DFT results

MACE-MPA-0 (machine-learned potential) gives the hafnium molybdenum nitride HfMoN2 (P-6m2) (remark: doubtful: it relaxed to a cell whose proportions differ from the given one's by over 8%) a C44 of 88.06 GPa, a Poisson's ratio (Hill) of 0.323, a polycrystalline P-wave velocity of 5.276 km/s, a polycrystalline shear wave velocity of 2.700 km/s and a θD from elastic constants of 406.5 K.
vdW-DF-C09 gives CdI2-type magnesium dichloride a C44 of 8.92 GPa and a Poisson's ratio (Hill) of 0.248.
PET-OMAD-S (machine-learned potential) gives Lu2Pt2BiSb (R3m) a C44 of 49.15 GPa, a Poisson's ratio (Hill) of 0.290, a polycrystalline P-wave velocity of 3.595 km/s, a polycrystalline shear wave velocity of 1.956 km/s and a θD from elastic constants of 227.8 K.
LDA predicts that ordered In0.5Ga0.5Se (R3m) has a C44 of 12.17 GPa.
PET-OMAD-S (machine-learned potential) gives the copper tin phosphide CuSnP2 (I-42d) a C44 of 22.25 GPa.
SevenNet-0 (machine-learned potential) gives HfZrN2 (P4/mmm) a C44 of 73.30 GPa, a Poisson's ratio (Hill) of 0.337, a polycrystalline P-wave velocity of 6.241 km/s, a polycrystalline shear wave velocity of 3.093 km/s and a θD from elastic constants of 451.5 K.
PET-OMAD-S (machine-learned potential) gives SnGe3S6Se2 (R-3m) a C44 of 27.06 GPa, a Γ-point frequency of the computational cell's topmost phonon branch of 330.7 cm^-1, a formation energy referenced to the R-3m phases of Sn2S3Se and Ge2S3Se of 7.575 meV/atom, a Poisson's ratio (Hill) of 0.233, a polycrystalline P-wave velocity of 4.420 km/s and a polycrystalline shear wave velocity of 2.607 km/s.
MACE-MPA-0 (machine-learned potential) gives ordered Ge0.25Si0.75 (P3m1) a C44 of 42.38 GPa, a Poisson's ratio (Hill) of 0.246, a polycrystalline P-wave velocity of 6.934 km/s, a polycrystalline shear wave velocity of 4.022 km/s and a θD from elastic constants of 480.2 K.
SevenNet-l3i5 (machine-learned potential) gives HfZrGeSiO8 (I-4) a C44 of 67.64 GPa, a Γ-point frequency of the computational cell's topmost phonon branch of 808.0 cm^-1, a formation energy referenced to the I-4 phases of Hf2GeSiO8 and Zr2GeSiO8 of 0.163 meV/atom, a Poisson's ratio (Hill) of 0.328, a polycrystalline P-wave velocity of 7.061 km/s and a polycrystalline shear wave velocity of 3.571 km/s.
MACE-MPA-0+D3(BJ) (machine-learned potential) predicts that ordered Sc0.5In0.5N (P3m1) has a C44 of 42.30 GPa, a Poisson's ratio (Hill) of 0.337, a polycrystalline P-wave velocity of 5.751 km/s, a polycrystalline shear wave velocity of 2.855 km/s and a θD from elastic constants of 388.3 K.
PBE gives ilmenite cadmium metastannate (R-3) a C44 of 26.69 GPa, a Poisson's ratio (Hill) of 0.355, a polycrystalline P-wave velocity of 5.191 km/s, a polycrystalline shear wave velocity of 2.463 km/s and a θD from elastic constants of 345.5 K. When CdSnO3 (perovskite structure, Pnma) is measured, the longitudinal speed of sound is 6.33 km/s (polycrystal) and the transverse speed of sound is 3.38 km/s (polycrystal).
EAM (force field) predicts that Au6Cu intermetallic (R-3m) has a C44 of 20.89 GPa.
SevenNet-l3i5 (machine-learned potential) predicts that yttrium orthoaluminate (R32) has a C44 of 67.42 GPa, a Γ-point frequency of the computational cell's topmost phonon branch of 689.0 cm^-1, a Poisson's ratio (Hill) of 0.310, a polycrystalline P-wave velocity of 7.429 km/s, a polycrystalline shear wave velocity of 3.898 km/s and a θD from elastic constants of 572.2 K. Measurements on YAlO3 (Pnma) find a longitudinal speed of sound of 8.13 km/s (at room temperature, from the elastic moduli and density). Measurements on YAlO3 (perovskite structure, Pnma) find a transverse speed of sound of 4.57 km/s (polycrystal).
PBEsol gives MoRu2Al (Fm-3m) a C44 of 119.8 GPa.
MACE-MPA-0 (machine-learned potential) predicts that the scandium zinc indium oxide ScZnInO4 (R3m) has a C44 of 48.34 GPa, a Poisson's ratio (Hill) of 0.335, a polycrystalline P-wave velocity of 6.202 km/s, a polycrystalline shear wave velocity of 3.092 km/s and a θD from elastic constants of 438.2 K.
SevenNet-0 (machine-learned potential) gives the hafnium tungsten nitride HfWN2 (P-6) a C44 of 52.63 GPa, a Poisson's ratio (Hill) of 0.406, a polycrystalline P-wave velocity of 4.751 km/s, a polycrystalline shear wave velocity of 1.887 km/s and a θD from elastic constants of 281.8 K.
MACE-MPA-0 (machine-learned potential) predicts that the zirconium carbide Zr3C (P6_322) has a C44 of 35.53 GPa, a Γ-point frequency of the computational cell's topmost phonon branch of 440.4 cm^-1, a Poisson's ratio (Hill) of 0.343, a polycrystalline P-wave velocity of 5.109 km/s, a polycrystalline shear wave velocity of 2.498 km/s and a θD from elastic constants of 314.0 K.
MACE-MPA-0 (machine-learned potential) predicts that Co2Cu3 intermetallic (R-3m) has a C44 of 57.18 GPa and a Poisson's ratio (Hill) of 0.306.
PET-OMat-S (machine-learned potential) gives CdPb2Cl6 (P-31m) a C44 of 14.87 GPa, a Γ-point frequency of the computational cell's topmost phonon branch of 234.2 cm^-1, a Poisson's ratio (Hill) of 0.349, a polycrystalline P-wave velocity of 3.213 km/s, a polycrystalline shear wave velocity of 1.546 km/s and a θD from elastic constants of 166.3 K.
MACE-MPA-0 (machine-learned potential) predicts that the beryllium lanthanum arsenide Be3La2As4 (P-6m2) has a C44 of 22.95 GPa.
EAM (force field) gives Co2Ni3Cu2 intermetallic (R3m) a C44 of 59.93 GPa.
EAM (force field) gives FePtNi intermetallic (P3m1) a C44 of 44.55 GPa, a Poisson's ratio (Hill) of 0.372, a polycrystalline P-wave velocity of 4.067 km/s, a polycrystalline shear wave velocity of 1.836 km/s and a θD from elastic constants of 268.2 K.
MACE-MPA-0 (machine-learned potential) gives the indium gallium aluminum nitride InGa3Al2N6 (P3m1) a C44 of 72.09 GPa, a Poisson's ratio (Hill) of 0.258 and a HV (empirical estimate) of 13.75 GPa.
PET-OMat-S (machine-learned potential) gives CrFeTe2 (P3m1) a C44 of 30.73 GPa.